Computed values

HSE12 gives MgRuNiAl in F-43m a calculated energy band gap of 0.00 eV.

OFR2 gives GeSeTe in P21/m a calculated energy band gap of 0.00 eV.

PBEsol+DMFT gives FeCo4Pt6Cu in Pmm2 a calculated energy band gap of 0.00 eV.

PBEsol predicts that the (11-20) surface plane of Ag4Al3 in R-3m (5.8 Å film) has a calculated energy band gap of 0.00 eV.

HISS gives KGaSe2 in C2/c a calculated energy band gap of 3.77 eV.

HSE06 predicts that the (11-20) surface plane of Mn3N in P-6m2 (5.1 Å film) has a calculated energy band gap of 0.00 eV.

PBEsol predicts that the (0001) surface plane of Cu2Ni in P-3m1 (18.4 Å film) has a calculated energy band gap of 0.00 eV.

HSE06 gives AgScTe2 in P2/m a calculated energy band gap of 1.11 eV.

sX-LDA gives the (10-10) surface plane of CdO3Sr2 in P-3m1 (15.4 Å film) (remark: doubtful: the cells may differ in a second way, such as a distortion that only some of them made, so their differences needn't come from the stated change) a calculated energy band gap of 2.24 eV.

HSE12 predicts that the (10-10) surface of CsKNa2Te2 in P-3m1 (18.5 Å film) has a calculated energy band gap of 2.23 eV.

r2SCAN gives the (100) surface plane of MnSbTi in P4/nmm (8.1 Å film) (remark: doubtful) a calculated energy band gap of 0.00 eV.

HISS predicts that BaP2Pd2Sr in P-3m1 has a calculated energy band gap of 0.00 eV.

HSE12s predicts that a (111)-oriented film of BPd6Zn2 (about 9 Å thick (on the ordered crystal's own axes), with Rh for the outermost Pd) has a calculated energy band gap of 0.00 eV.

PBEsol+D3(BJ) gives a two-dimensional crystal of BiSbSeTe2 in R3m (2 layers) a calculated energy band gap of 0.56 eV.

r²SCAN+D4+SOC predicts that the (010) surface plane of Ga2InP2Sb in Cm (6.2 Å film) has a calculated energy band gap of 0.63 eV.

PBEsol+D3(BJ) gives the (100) surface plane of AlCa6Mg5 in Immm (8.2 Å film) a calculated energy band gap of 0.00 eV.

r2SCAN predicts that the (101) surface plane of AgCu in P4/nmm (8.3 Å film) has a calculated energy band gap of 0.00 eV.

HISS gives the (10-10) surface plane of Al3CuSi2Y3 in P-62m (5.9 Å film) a calculated energy band gap of 0.00 eV.

HSE06@PBE gives a (010)-oriented film of CKNS (about 13 Å thick, with O for the outermost S) a calculated energy band gap of 5.32 eV.

HSE06 gives the (110) surface of CsCl-type LaTl in Pm-3m (11.1 Å film) a calculated energy band gap of 0.00 eV.

HSE06 predicts that the (101) surface plane of Ga4LaTi2 in I4/mmm (12.7 Å film) has a calculated energy band gap of 0.00 eV.

rVV10 gives a sheet of CaMnCl6 in C2 (1 layer) a calculated energy band gap of 1.79 eV.

HSE12 gives the (010) surface plane of AgGaTe3Zn in Cm (10.8 Å film) a calculated energy band gap of 2.32 eV.

HSE06 predicts that GeTaW in P-62m has a calculated energy band gap of 0.00 eV.

PBEsol gives the (110) surface plane of IrMgZn in I4mm (8.9 Å film) a calculated energy band gap of 0.00 eV.

OFR2 gives Cd3S2SnTe2 in Pmm2 a calculated energy band gap of 0.00 eV.

In experiments on In3Al2P5 (alloy, P63mc), the band gap is 2.23 eV (nanostructure, 300 K, photoluminescence). HSE06 gives the (010) surface of In3Al2P5 in Cm (6.1 Å film) a calculated energy band gap of 1.32 eV.

PBEsol gives C2NTaZr2 in P3m1 a calculated energy band gap of 0.00 eV.

HSE06 predicts that FrCsAu6Se4 in C2/m has a calculated energy band gap of 2.82 eV.

PBEsol gives the (100) surface of Sr4Sb2N in I4/mmm (5.0 Å film) a calculated energy band gap of 0.00 eV.

HSE12s predicts that the (010) surface of CsSnF2Br in Cm (3.6 Å film) has a calculated energy band gap of 3.94 eV.

As measured, bulk RhTa (phase not stated) has a band gap of 0 eV (a metal, no gap). r2SCAN gives the (100) surface plane of RhTa in Pmma (13.6 Å film) a calculated energy band gap of 0.00 eV.